LiKO in R3m, no. 160 | TASK (remark: doubtful) | directionally averaged hole effective mass (harmonic mean): 2.842 m₀
Sc₄Ta₄Sn₃Ge in I4mm, no. 107 | WC | density of electronic states g(E) within roughly 0.4 eV on either side of the Fermi level: 0.751 states/eV per atom
HfRhPtGa in I-4m2 | hybrid DFT (HSE06) | volume: 15.7 Å³/atom
Hg₃Zn₃SeS₃Te₂ in Cm, no. 8 | PET-OMat-S (machine-learned potential) | volume: 27.2 Å³/atom
2H-ScCuO2 in P63/mmc, +2% uniaxial strain along [0001], other dimensions held | DD-r²SCANH | calculated direct gap Eg,dir: 4.157 eV; vs expt.: unstrained ScCuO2 (3-layer polytype, R-3m): optical gap 3.88 eV (powder, UV-vis absorption spectra)
Ag₂InGaF₆ in C2/m, no. 12 | hybrid DFT (HSE06) | E_form: -1.91 eV atom⁻¹
Ba₂Ca₂ZnCdS₆ in Amm2, no. 38 | mBEEF | E_form: -1.84 eV atom⁻¹
MgCd₂HgSe₄ in I-42m, no. 121, (001)-plane biaxial strain: +1.2% | DD-r²SCANH | calculated band gap: 1.83 eV
CdHg3ZnS5 in Imm2, at 2 GPa | DFT (r2SCAN) | volume: 23.8 Å³/atom
BeCdSe2 in Cm | PET-OMat-S (machine-learned potential) | volume: 22.8 Å³/atom
GaAlAs₂ in P3m1, no. 156, (0001)-plane biaxial strain: +0.5% | DFT (r2SCAN) | volume: 23.0 Å³/atom
Nb₃WSn₂ in Amm2, no. 38 | optB86b-vdW (remark: doubtful: it includes the strain energy of another functional's geometry) | E_form: -0.04 eV atom⁻¹
Mg₂Hg₄TeSe₅ in Cm, no. 8 | DFT (r2SCAN) | volume: 29.4 Å³/atom
HfTi₄S₄Se₆ in P3m1, no. 156, -1.2% uniaxial deformation along [1-100] | r²SCAN+D3(BJ) | softest optical mode frequency at q = 0 (negative if unstable): 15.25 1/cm
KTlI₂ in R3m, no. 160, +4.5% uniaxial deformation along [11-20] | DFT (PBEsol) | volume: 42.7 Å³/atom
BaMg₂In₂ in I4/mmm, no. 139 | HSE12s | density of electronic states g(E) within roughly 0.2 eV on either side of the Fermi level: 0.472 states/eV per atom
ZrTi₃Au₄ in P4mm, no. 99 | hybrid DFT (HSE06) | density of electronic states g(E) within roughly 0.2 eV on either side of the Fermi level: 0.429 states/eV per atom
Hf2NSe in P63/mmc | SevenNet-0 (machine-learned potential) | volume: 15.6 Å³/atom
aluminum orthoarsenate (AlAsO₄) in I4₁/amd, no. 141 | MACE-MPA-0 (machine-learned potential) | volume: 10.2 Å³/atom; vs expt.: AlAsO4 (P3121): volume 13.66 Å³/atom (diffraction)
In₂AsP in P4/mmm, no. 123 | r²SCAN-L | density of electronic states g(E) within roughly 0.4 eV on either side of the Fermi level: 0.517 states/eV per atom | mixing energy relative to InP and InAs in the Fm-3m structure: 12.93 meV atom⁻¹
LaNiB₂ in Amm2, no. 38 | AM05+U | volume: 15.0 Å³/atom
ScLa₂Y in I-4m2, no. 119 | DFT (r2SCAN) | ρλ along the c-axis: 17.28 10⁻¹⁶ Ω m²
Sc3Cu2Zn in P4/mmm | DFT-LDA | density of electronic states g(E) within roughly 0.2 eV on either side of the Fermi level: 0.764 states/eV per atom
KMnSe₂ in I-4m2, no. 119 | PET-OMat-S (machine-learned potential) | volume: 27.0 Å³/atom